Calculated properties

Task: estimate the PET-MAD-S 1.6 (machine-learned potential) result for rock-salt NaCl (Fm-3m).
Answer: volume 22.0 Å³ per atom
Measurements on it find a volume of 22.43 Å³/atom (diffraction).

Q: What does SevenNet-0 (machine-learned potential) give for SnO (Cmce, #64) (remark: doubtful: it includes the strain energy of another functional's geometry)?
A: The energy of formation is -1.20 eV per atom.
In the lab, SnO (P4/nmm) shows a formation enthalpy of -280.7 kJ/mol (298 K).

Q: What does WC give for FeCoNi (P2/m, #10) (+0.8% uniaxial strain along [001])?
A: The density of states within about 0.2 eV of the Fermi level is 0.837 states/eV per atom, the spin polarisation near the Fermi level is -60.69 % and the largest spin moment on one atom is 2.654 μB.

Q: What does PBEsol give for Co4NiAl5 (P4/m, #83) (-3.6% biaxial strain in the (001) plane)?
A: The density of states within about 0.2 eV of the Fermi level is 0.496 states/eV per atom, the largest spin moment on one atom is 0.000 μB, the energy relative to the unstrained cell is 15.02 meV/atom and the mean in-plane stress, positive in tension is -5.299 GPa.

Q: What does PBEsol give for Sr2Ag2AsBi (P-6m2, #187)?
A: The energy of formation is -0.68 eV per atom.

Q: What does r²SCAN give for rutile TaO2 (P42/mnm)?
A: The density of states within about 0.2 eV of the Fermi level is 0.391 states/eV per atom.

Q: What does PBE give for GaC (P63/mmc, #194) (on the lattice of NbC)?
A: The lowest optical phonon at the zone centre (negative if imaginary) is -38.17 cm⁻¹.

Q: What does PET-OMAD-S+D3(BJ) (machine-learned potential) give for ordered InSb0.5As0.5 (Pmm2, #25)?
A: The energy of formation is -0.04 eV per atom.

Task: estimate the PBEsol result for Cd4SiS6 (Cc, #9).
Answer: shortest distance from Si to its first shell of neighbours 2.114 Å and longest distance from Si to its first shell of neighbours 2.141 Å

Task: estimate the SevenNet-0 (machine-learned potential) result for Sn3STe2 (P-3m1) (+1% uniaxial strain along [0001]) (remark: without LO-TO splitting).
Answer: top optical phonon 185 cm⁻¹

Task: estimate the PBEsol result for ordered In0.5Ga0.25Al0.25Sb (Pm, #6) (+1.6% biaxial strain in the (100) plane, other dimensions held).
Answer: calculated band gap 0.00 eV

Task: estimate the LDA result for ordered Sn0.5Ge0.5S (Pmn21, #31) (on the lattice of SnGeSe2).
Answer: hole mass (harmonic mean over directions) 0.433 m_e

Q: What does LDA give for Sc2ZrN2S2 (P-6m2) (remark: doubtful)?
A: The mean electron mass is 0.77 electron masses.

Q: What does PBE0@PBE give for ordered AgNaCl1.5Br0.5 (Pmm2, #25) (+2.4% biaxial strain in the (001) plane, other dimensions held)?
A: The calculated smallest direct gap is 4.401 eV.

Q: What does PET-OMat-S (machine-learned potential) give for Y3Sc3FeSb2 (Amm2) (+1% uniaxial strain along [010])?
A: The volume is 24.6 Å³ per atom.

Q: What does r²SCAN give for TaCo2 (Fd-3m, #227) (-1% biaxial strain in the (111) plane)?
A: The density of states within about 0.2 eV of the Fermi level is 0.870 states/eV per atom, the spin polarisation near the Fermi level is 11.44 % and the largest spin moment on one atom is 1.424 μB.